1. MnFeGe2 (P21), -0.8% uniaxial strain along [100]: PBE volume 13.0 Å³ per atom
2. germanium dihydride (P4₃2₁2, no. 96): rev-vdW-DF2 volume 12.8 Å³ per atom
3. WCrO6 (P4/mmm), -1% biaxial strain in the (001) plane: r²SCAN volume 12.6 Å³ per atom
4. Hf1 Nb1 Si4 Ti2 (Pmmm, no. 47): PBEsol volume 15.3 Å³ per atom
5. rutile hafnium(IV) oxide: r²SCAN volume 12.4 Å³ per atom [experimental value: HfO2 (P21/c): volume 11.53 Å³/atom (diffraction)]
6. Ge3Si2C (I-4m2): PW91 volume 18.6 Å³ per atom
7. zircon-type ZrSiO₄, +1.5% biaxial strain in the (100) plane: PBEsol volume 11.2 Å³ per atom [experimental value: unstrained ZrSiO4 (I41/amd): volume 10.86 Å³/atom (diffraction)]
8. Br6 Cd1 Cs2 Pb1 (P4/mmm, no. 123), at 1.5 GPa: PBE volume 37.1 Å³ per atom
9. Pt5NiSi3 (Amm2), -1% biaxial strain in the (001) plane: PBEsol volume 13.9 Å³ per atom
10. PdCo3 (R-3m): MEAM (force field) volume 12.1 Å³ per atom
11. Mo1 O6 W1 (P4mm, no. 99): PET-OMAD-S (machine-learned potential) volume 13.9 Å³ per atom
12. cubic lanthanum aluminium oxide (Pm3̄m, no. 221): PBEsol volume 10.8 Å³ per atom [experimental value: volume 11.11 Å³/atom (diffraction)]